When ZrBaSb6 (C2/m, monoclinic) (-2.4% biaxial strain in the (001) plane) is calculated with DFT (PBE), the longest Sb bond length in the first coordination shell is 3.059 angstrom and the out-of-plane strain ε⊥ for the (001) orientation is 2.870 %.
We ran GFN1-xTB (tight binding) on In4PAs3 (Fmm2) and found that its energy relative to the Pmm2 ordering is -1.814 meV per atom.
We ran DFT (PBE) on Sb3S4 (P6_3/m, hexagonal) and found that its near-Fermi-level density of states (DOS, window half-width ≈ 0.4 eV) is 0.371 states/eV per atom.
We ran DFT (PBEsol) on Si3CSn2 (P3m1, trigonal) (+4.5% biaxial strain in the (0001) plane, other dimensions held) and found that its near-Fermi-level density of states (DOS, window half-width ≈ 0.2 eV) is 0.101 states/eV per atom, its strain energy is 43.19 meV per atom and its mean biaxial stress (tension positive) is 6.987 GPa.
When Al2CuO2S2 (Imma, orthorhombic) is calculated with SevenNet-l3i5 (machine-learned potential) (remark: without LO-TO splitting), the ω_max(Γ) is 584 cm-1.
We ran MACE-MPA-0 (machine-learned potential) on Co3Ta (R-3m, rhombohedral) (+1.5% uniaxial strain along [0001]) and found that its cell volume per atom is 12.3 Å3/atom. In experiments on unstrained Co3Ta (R-3m), the volume is 12.21 Å³/atom (diffraction).
We ran SCAN on cubic K2SiF6 (Fm-3m) and found that its E_f is -3.38 eV/atom. As measured, K2SiF6 (Fm-3m) has a formation enthalpy of -2956 kJ/mol (298 K).
We ran DFT (PBE) on Ti6NbN7 (R-3m) (at 6 GPa) and found that its relative volume change is -2.027 %.